DFT results

formula, space group, functional, result, experiment
orthorhombic SrSn2O3, "Pcca, #54", r²SCAN+rVV10, volumetric mass density 4.59 g cm⁻³; energy relative to competing phases 133 meV atom⁻¹; cohesive energy per atom 4.87 eV atom⁻¹, -
tetragonal ordered Mg0.2Zn0.8S, "I-4m2, #119", "a hybrid's calculation of manganese's light (HSE06 ΔSCF on r²SCAN+U's structure, scaled to measurement)", emission energy Eem of Mn²⁺ 2.12 eV, -
Zr3Al, I4/mmm, DFT-r2SCAN, G 50 GPa; modulus of elasticity 129 GPa, "Zr3Al (L1_2, Pm-3m): Young's modulus = 135 GPa"
beta-As2Te3, -, rev-vdW-DF2, mean atomic volume 28 Å³ per atom, As2Te3 (C2/m): volume = 28.45 Å³/atom (diffraction)